DFT results

PbSeS in Ima2 was studied in BEEF-vdW, where its atomic volume equals 26.7 Å³/atom.
As1 B4 In3 P6 in R3m was studied in PET-OMat-S (machine-learned potential), where its E_f equals 0.10 eV atom⁻¹.
ordered GaP0.2As0.8 in I-4m2 was studied in GFN1-xTB (tight binding), where its Voigt–Reuss–Hill shear modulus equals 30.76 GPa, its E_VRH equals 78.51 GPa, its elastic stiffness constant C11 equals 104.2 GPa, its elastic stiffness constant C12 equals 27.04 GPa, its elastic stiffness constant C13 equals 43.98 GPa and its elastic stiffness constant C33 equals 87.69 GPa.
Within PBEsol, the Ca-Mg-In compound CaMgIn in I4/mmm is found to have a lowest zone-centre optic mode frequency (negative when imaginary) of 65.07 1/cm.
RbLiHgSe2 in I-4m2 was studied in PET-OMAD-S (machine-learned potential), where its elastic stiffness constant C44 equals 8.80 GPa, its Poisson's ratio (Hill) equals 0.281, its polycrystalline longitudinal elastic wave velocity v_l equals 2.642 km/s, its v_t (polycrystal) equals 1.458 km/s and its Θ_D (elastic) equals 163.3 K.
Within PBEsol+DMFT, the zirconium titanium vanadium nitride Zr2TiVN4 in P3m1 (same cell size and shape as Zr2TiNbN4) is found to have a calculated E_gap of 0.00 eV.
Within PBEsol, the rubidium potassium gold arsenide RbKAuAs in P2_1/m is found to have an E_f of -0.47 eV atom⁻¹.
Within PBEsol, As1 Ba2 Br2 Sb1 Sr2 in P2/m is found to have an atomic volume of 36.7 Å³/atom.
Within HISS, TaSb2 in P4/nmm (on the lattice of HfSb2) is found to have a calculated E_gap of 0.00 eV. Experimentally, unstrained TaSb2 (C2/m) has a band gap of 0 eV (a metal, no gap).
Al1 P1 Se1 Te3 in P1 was studied in DSH, where its calculated E_gap equals 1.13 eV.
NaSrSb in F-43m was studied in LDA, where its E_f equals -0.81 eV atom⁻¹.
the Mg-Sc-Pd compound Mg2ScPd3 in P4/mmm (under uniaxial strain of +3% in the [110] direction) was studied in r2SCAN, where its density of electronic states g(E) within roughly 0.2 eV on either side of the Fermi level equals 0.405 states/eV per atom and its uniaxial tensile stress (negative in compression) equals 3.101 GPa.
the Ti-Rh compound TiRh5 in Cmmm (under uniaxial strain of -2% in the [001] direction) was studied in HSE06, where its atomic volume equals 13.6 Å³/atom.
Within HSE06, the aluminum gallium vanadium oxide AlGaV2O8 in Cm is found to have an atomic volume of 11.0 Å³/atom.
Within optB88-vdW, the hafnium copper sulfide HfCu3S4 in P-43m (remark: doubtful: the average over energy may be far from the value at the Fermi level itself, and can even change the other way) is found to have a density of electronic states g(E) within roughly 0.2 eV on either side of the Fermi level of 1.014 states/eV per atom.
the Mo-Ir-Al compound MoIr2Al in P4/mmm was studied in LDA, where its E_f equals -0.63 eV atom⁻¹.
the Ba-Sr-Mg-Ca compound Ba6Sr2MgCa3 in Imm2 (under uniaxial strain of +0.75% in the [100] direction) was studied in PBEsol, where its lowest zone-centre optic mode frequency (negative when imaginary) equals 23.36 1/cm.
the La-Ni-Zn compound La2NiZn in Amm2 (at 4.5 GPa) was studied in PBEsol, where its unit-cell parameter a equals 4.320 angstrom, its unit cell dimension b equals 3.785 angstrom, its length of lattice vector c equals 10.72 angstrom, its density equals 7.612 g/cc, its average distance from each atom to its closest neighbor equals 2.715 angstrom and its minimum first-shell coordination distance d_min of Ni equals 2.501 angstrom.
η-AuSn4 in Ccce ((010) in-plane biaxial strain of +1.6%, no out-of-plane cell relaxation) was studied in HISS+SOC, where its calculated E_gap equals 0.00 eV.
Within rVV10, Hf1 S2 Se4 Zr2 in P3m1 ((0001)-plane biaxial strain: +0.75%) (remark: without LO-TO splitting) is found to have a top zone-centre optical mode of 298 1/cm.
the hafnium zirconium platinum sulfide HfZrPtS6 in P3m1 was studied in LDA, where its bulk modulus K equals 55 GPa.
the Hf-Cu-Sn compound Hf2CuSn in P4/mmm was studied in optPBE-vdW, where its density of electronic states g(E) within roughly 0.2 eV on either side of the Fermi level equals 0.788 states/eV per atom and its mean carrier speed at the Fermi energy equals 3.725 10⁵ m/s.
Within SOGGA, Al3 Ga1 P3 Sb1 in Amm2 is found to have a lowest zone-centre optic mode frequency (negative when imaginary) of 41.66 1/cm.
the Mg-La-Y compound MgLaY in I4mm (+3.38% [110]/[001] shear strain) was studied in rVV10, where its density of electronic states g(E) within roughly 0.4 eV on either side of the Fermi level equals 1.244 states/eV per atom.
L12 Pd3Ag ((001)-plane biaxial strain: -0.75%) was studied in MVS, where its density of electronic states g(E) within roughly 0.2 eV on either side of the Fermi level equals 1.008 states/eV per atom.
the nickel aluminum arsenide NiAlAs in F-43m (same cell size and shape as NiAlP) was studied in PET-OMat-S (machine-learned potential) (remark: without LO-TO splitting), where its top zone-centre optical mode equals 326 1/cm.
the tin sulfide SnS in Pnma (uniaxial ε_[001] = +2.4%, ε_⊥ = 0) was studied in PBEsol, where its average distance from each atom to its closest neighbor equals 2.634 angstrom, its minimum first-shell coordination distance d_min of S equals 2.634 angstrom and its longest S bond length in the first coordination shell equals 2.667 angstrom.
Within r2SCAN, the V-Rh compound VRh in Pm-3m (same cell size and shape as VCo) (remark: without LO-TO splitting) is found to have a top zone-centre optical mode of 260 1/cm.
Within PBEsol, Ca2Ag5AuGa4 in Immm is found to have a polycrystalline longitudinal elastic wave velocity v_l of 4.026 km/s, a v_t (polycrystal) of 2.096 km/s and a Θ_D (elastic) of 261.8 K.
Hf2TiSe4Te2 in P3m1 was studied in r2SCAN+D3(BJ), where its lowest zone-centre optic mode frequency (negative when imaginary) equals 17.53 1/cm.
Within GFN1-xTB (tight binding), ZnGa2O4 spinel (under uniaxial strain of -1.5% in the [110] direction) is found to have a ΔE vs. the undeformed cell of 0.852 meV per atom and a uniaxial tensile stress (negative in compression) of -1.567 GPa.
the La-Pd-Ir-In compound La2PdIrIn4 in Amm2 was studied in MACE-MPA-0 (machine-learned potential), where its E_f equals -0.64 eV atom⁻¹.